Computed values

Formula; Space group; Theory; Remark; Result; observed
ZnBiO2I; I4mm; PBEsol; -; formation energy -1.11 eV per atom; -
C; Fd-3m; AIREBO (force field); -; volume 5.6 Å³ per atom; volume 5.67 Å³/atom (303 K, diffraction)
w-AlN; -; r²SCAN; -; "lowest optical phonon at the zone centre (negative if imaginary) 249.5 cm⁻¹; mean lattice thermal conductivity at 300 K 332.8 W/(m K); lattice thermal conductivity across the c axis at 300 K 344.8 W/(m K); lattice thermal conductivity along the c axis at 300 K 308.9 W/(m K); mean lattice thermal conductivity at 300 K with a single isotope of each element 333.2 W/(m K)"; thermal conductivity 260 W/(m K) (ceramic, >99.8% purity), thermal conductivity 180 W/(m K) (substrate ceramic), thermal conductivity 170 W/(m K) (manufacturer's data)
La4Lu2O9; P3m1, trigonal; PET-OMAD-S (machine-learned potential); doubtful: it relaxed to a cell whose proportions differ from the given one's by over 8%; lowest optical phonon at the zone centre (negative if imaginary) 66.66 cm⁻¹; -